First-principles data

Compound & Space group & Case & Theory & Remark & Result & observed \\
\hline
MgCd$_{3}$S$_{3}$Se & Cm & - & optB88-vdW & - & hole mass (harmonic mean over directions) 0.378 m_e & - \\
CaMoO$_{4}$ (calcium molybdate) & Cmcm & - & r²SCAN & - & formation energy -2.71 eV/atom & CaMoO4 (I41/a): formation enthalpy = -1541.4 kJ/mol (single crystal, 298 K) \\
CaBe2P2 & P-3m1 & - & vdW-DF3-opt1 & - & formation energy -0.82 eV/atom & - \\
AgCuAl2S4 & I-4 & - & r²SCAN & without LO-TO splitting & highest zone-center phonon 452 cm-1 & - \\
ScPt$_{2}$Ni & P4/mmm & - & r²SCAN & without LO-TO splitting & highest zone-center phonon 261 cm-1 & - \\
HfCl$_{4}$ (hafnium tetrachloride) & I$\bar{4}$2m & - & HSE06+D3 & - & density 3.054 g/cm³; mean distance to the nearest neighbour 2.293 Å; lattice constant a 5.642 Å; lattice constant c 10.94 Å; mean distance from the Hf site to its 4 nearest neighbours 2.293 Å & HfCl4 (P2/c): density = 3.9 g/cm³ \\
Si$_{5}$C$_{3}$ & R3m & uniaxial [0001] strain of -1% & non-SCC DFTB (tight binding) & doubtful: it relaxed to a cell whose proportions differ from the given one's by over 8% & energy relative to the unstrained cell 1.652 meV/atom; uniaxial stress, positive in tension -3.551 GPa & - \\
CaLaAgSe$_{3}$ & P2$_{1}$/m & - & r²SCAN & without LO-TO splitting & highest zone-center phonon 214 cm-1 & - \\
PoGa$_{2}$Te$_{4}$ & I4/m & - & TASK & doubtful & hole mass (harmonic mean over directions) 0.488 m_e & - \\
LiTaO$_{2}$ & P6$_{3}$/mmc & - & LDA+U & - & volume 9.2 Å³/atom & - \\
BaAl$_{2}$S$_{4}$ (barium thioaluminate) & I422 & - & PBEsol & doubtful: two programs disagree under PBEsol & hole mass (harmonic mean over directions) 1.136 m_e & - \\
KNa4CuO2Se & P4/mmm & -3% uniaxial strain along [001] & N12 & - & energy relative to the unstrained cell 5.455 meV/atom; uniaxial stress, positive in tension -2.951 GPa & - \\
K$_{2}$LiGaF$_{6}$ & Fm$\bar{3}$m & at the lattice parameters of K$_{2}$LiAlF$_{6}$ & r²SCAN & - & mean distance to the nearest neighbour 2.079 Å; mean distance from the Ga site to its 6 nearest neighbours 1.897 Å & - \\
BaZnSn & P6$_{3}$/mmc & - & PBEsol & - & density of states within about 0.2 eV of the Fermi level 0.284 states/eV per atom; Drude plasma energy (mean over directions) 1.878 eV; Drude plasma energy (in the basal plane) 2.171 eV; Drude plasma energy (along c) 1.078 eV; resistivity times mean free path, ρλ (mean over directions) 67.12 10⁻¹⁶ Ω m²; resistivity times mean free path, ρλ (in the basal plane) 53.52 10⁻¹⁶ Ω m² & - \\
Fe$_{4}$Al$_{3}$ & I4/mmm & - & PBEsol+SOC & - & magnetic moment 1.19 μB/atom & - \\
Ba$_{2}$Ca$_{2}$P$_{2}$O & I4/mmm & - & MACE-MPA-0 (machine-learned potential) & - & elastic constant C44 23.78 GPa; Poisson's ratio (Hill average) 0.223; longitudinal speed of sound in a polycrystal 4.670 km/s; transverse speed of sound in a polycrystal 2.788 km/s; elastic Debye temperature 309.7 K & - \\
In$_{2}$Al$_{2}$PAs$_{3}$ & R3m & - & HSE06 & - & computed band gap 1.27 eV & - \\
BaW$_{2}$S$_{6}$ & C2/m & - & HISS+SOC & - & bulk modulus 53 GPa & - \\
Ag$_{2}$YBiTe$_{4}$ & P2/m & - & vdW-DF-C09 & - & volume 28.7 Å³/atom & - \\
SiS (silicon monosulfide) & Cmc2$_{1}$ & - & rev-vdW-DF2 & - & volume 22.2 Å³/atom & - \\
SbAlO$_{2}$S & P4mm & - & PBEsol & - & electron effective mass 0.39 m_e & - \\
SO$_{3}$ (sulfur trioxide) & P2$_{1}$/c & (001)-plane biaxial strain: +0.75% & SevenNet-l3i5+D3(BJ) (machine-learned potential) & - & volume 13.8 Å³/atom & unstrained SO3 (P21/c): volume = 13.78 Å³/atom (diffraction) \\
ZrVC & P2$_{1}$/m & - & PBEsol & - & formation energy -0.46 eV/atom & - \\
Cs$_{2}$GeP$_{2}$ & Ibam & (100)-plane biaxial strain: -1.2% & PET-MAD-S 1.6 (machine-learned potential) & - & energy relative to the unstrained cell 1.717 meV/atom; mean in-plane stress, positive in tension -0.664 GPa & - \\
Cd$_{2}$Sn$_{3}$O$_{8}$ & C2/m & pressure: 3 GPa & r²SCAN & - & static dielectric constant 9.7 & - \\
KLi$_{2}$BiS$_{4}$ & I$\bar{4}$2m & - & SevenNet-0 (machine-learned potential) & without LO-TO splitting & highest zone-center phonon 283 cm-1 & - \\
CuGa$_{2}$AsS$_{2}$ & I$\bar{4}$m2 & - & r²SCAN & doubtful & lattice thermal conductivity along the c axis at 300 K 8.008 W/(m K) & - \\
ZnS (zinc sulfide) & P3m1 & (11$\bar{2}$0)-plane biaxial strain: -2% & PBEsol & - & lowest optical phonon at the zone centre (negative if imaginary) 26.51 cm⁻¹; mean electronic relative permittivity 6.094; long-wavelength refractive index (mean over directions) 2.469 & unstrained ZnS (cubic): refractive index = 2.368 (wavelength not clearly stated); unstrained ZnS (phase not stated): electronic permittivity = 5 \\
Pt3Pd & I4/mmm & - & HSE06 & - & lowest optical phonon at the zone centre (negative if imaginary) 66.31 cm⁻¹ & - \\
AgAlSiS4 & I-4 & - & r2SCAN+D4 & - & lowest optical phonon at the zone centre (negative if imaginary) 65.53 cm⁻¹; mean electronic relative permittivity 5.008; long-wavelength refractive index (mean over directions) 2.238; birefringence (extraordinary less ordinary index) -0.015 & - \\
IrPtAl$_{2}$ & P4/mmm & - & optPBE-vdW & without LO-TO splitting & highest zone-center phonon 312 cm-1 & - \\
RbTlSn2Cl6 & R3 & - & HSE06 & - & electron effective mass 0.80 m_e & - \\